{"formula": "MgHfN2", "sg": "I41/amd", "xc": "r2SCAN+rVV10", "volume per atom [Å³/atom]": 11.1}
{"formula": "La2SeF2Cl2", "sg": "R-3m", "case": "+2.4% uniaxial strain along [1-100]", "xc": "PET-MAD-S 1.6+D3(BJ) (machine-learned potential)", "volume per atom [Å³/atom]": 22.4}
{"formula": "HfP2O6F2", "sg": "P-3m1", "xc": "r2SCAN+D3(BJ)", "volume per atom [Å³/atom]": 13.5}
{"formula": "wurtzite beryllium sulfide", "case": "at 3 GPa", "xc": "AM05", "volume per atom [Å³/atom]": 13.8}
{"formula": "Ga7AlAs7Sb", "sg": "R3m", "xc": "PBEsol", "volume per atom [Å³/atom]": 23.4}
{"formula": "MgTlO6I", "sg": "P312", "case": "at 8 GPa", "xc": "LDA", "volume per atom [Å³/atom]": 11.2}
{"formula": "Ca2MgNP", "sg": "P4/mmm", "xc": "LDA", "volume per atom [Å³/atom]": 17.9}
{"formula": "magnesium metasilicate", "sg": "R3c", "case": "at 4.5 GPa", "xc": "PET-OMat-S (machine-learned potential)", "volume per atom [Å³/atom]": 8.5, "measured": "MgSiO3 (Pbca) at ambient pressure: volume 10.43 Å³/atom (diffraction)"}
{"formula": "TlNaS", "sg": "P4/nmm", "xc": "PBEsol", "volume per atom [Å³/atom]": 24.5}
{"formula": "Ca2ZnGa", "sg": "Fm-3m", "xc": "PET-OMat-S (machine-learned potential)", "volume per atom [Å³/atom]": 24.9}
{"formula": "Co4Ti3Fe", "sg": "Im-3m", "xc": "PET-OMat-S (machine-learned potential)", "volume per atom [Å³/atom]": 12.8}
{"formula": "Ge2Sn4SiC", "sg": "Amm2", "case": "-0.8% uniaxial strain along [100]", "xc": "r2SCAN", "volume per atom [Å³/atom]": 25.0}